DFT results

| compound | space group | case | theory | atomic volume [Å3/atom] | experiment |
|---|---|---|---|---|---|
| K4ZnSb2 | R-3m | (10-10) biaxial strain, ε = +2% | PET-OMAD-S+D3(BJ) (machine-learned potential) | 39.4 | - |
| NiAu2Zn | Fm-3m | - | WC | 14.6 | - |
| Zn2OSe | P3m1 | at 1 GPa | r2SCANh | 16.7 | - |
| In2Ga2P3As | R3m | - | TM | 23.3 | - |
| Sr4BaTe5 | I4/mmm | - | DFT-PBEsol | 37.3 | - |
| cubic Y2O3 | Ia-3 | - | LC-ωPBE+SOC | 14.9 | volume 14.90 Å³/atom (295 K, diffraction) |
| Cu3Au-type Ni3Sn | - | (001) biaxial strain, ε = -1.5% | DFT-r2SCAN | 12.4 | unstrained Ni3Sn (Pm-3m): volume 13.03 Å³/atom (diffraction) |
| ZrTiPt2Si2 | P-4m2 | (100) biaxial strain, ε = -2.4% | MS1 | 17.3 | - |